Calculated properties

r2SCAN+U fit to orders, Monte Carlo gives Cs3Co4O8 (P-4) (transition: Curie) a Curie temperature by the fit to orders of 903 K.
r2SCAN+rVV10 gives LiTlPo (Pnma) a Young's modulus of 31 GPa.
PBE gives TmNi2Be3 (P6/mmm) an energy of formation of -0.37 eV/atom.
r2SCAN gives Lu2TiO5 (C2/m) a volume of 12.3 Å³/atom.
r2SCAN gives NiPt2Al2 (P4/m) a volume of 13.6 Å³/atom.
r2SCAN gives AlNbWO7 (R3) a density of 3.56 g/cm³, an energy above competing phases of 53 meV/atom and a cohesive energy of 6.51 eV/atom.
r2SCAN+rVV10 gives CaC8O (Pmmm) (remark: the magnetic order is undecided) a net moment of 0.01 μB/atom.
r2SCANh gives TlCdCl3 (Pnma) an energy of formation of -1.35 eV/atom.
a test of r2SCAN's magnetic order (no splitting calculated) gives Ba2Ag2NiO2Se2 (I4/mmm) a mean altermagnetic splitting in HSE06 of 0.000 eV.
r2SCAN+U predicts that FeMoO4Br (Imm2) has a largest atomic moment of 3.86 μB, a magnetisation of 0.00 T and a lead of parallel spins over the best other order of -14 meV per magnetic atom.
PBE gives c-boron nitride a net moment of 0.00 μB/atom.
In experiments on TlFeO3 (Pnma), the volume is 11.28 Å³/atom (diffraction). r2SCAN+U predicts that TlFeO3 (Pnma) has a volume of 11.4 Å³/atom.
r2SCAN predicts that CsRbPt (Pnma) has an energy of formation of -0.08 eV/atom.
r2SCAN predicts that MnAs8Te (P2_1/m) has a largest atomic moment of 4.09 μB, a magnetisation of 0.00 T and a lead of parallel spins over the best other order of -382 meV per magnetic atom.
r2SCAN predicts that Sr3Mn2Sb2Te2 (P-3m1) has a calculated band gap of 0.72 eV.
r2SCAN gives La2CdAl3 (P6_3/mmc) a density of 5.63 g/cm³, a cohesive energy of 3.77 eV/atom and a states at Fermi level of 0.385 per eV per atom.
r2SCAN+U+rVV10 gives layered perovskite potassium tetrafluoromanganate(II) a calculated band gap of 3.72 eV.
r2SCAN predicts that PbCu2SiS4 (I-42m) has an energy of formation of -0.55 eV/atom.
r2SCAN predicts that Ti2TaSi6 (Cmcm) has an energy of formation of -0.46 eV/atom.
r2SCAN gives Li2CaF4 (Cmcm) a shear modulus of 32 GPa and a Young's modulus of 84 GPa.
PBE predicts that Ho2O2Se (P-3m1) (remark: 4f levels left out) has a calculated band gap of 2.17 eV.
LDA gives KNi3P2 (P-3m1) a volume of 15.1 Å³/atom.
Experiment gives NaCdVO4 (Cmcm) a volume of 13.19 Å³/atom (diffraction). PBE gives NaCdVO4 (Cmcm) a volume of 13.9 Å³/atom.
r2SCAN gives CrOs4 (P63/mmc) an energy of formation of 0.08 eV/atom.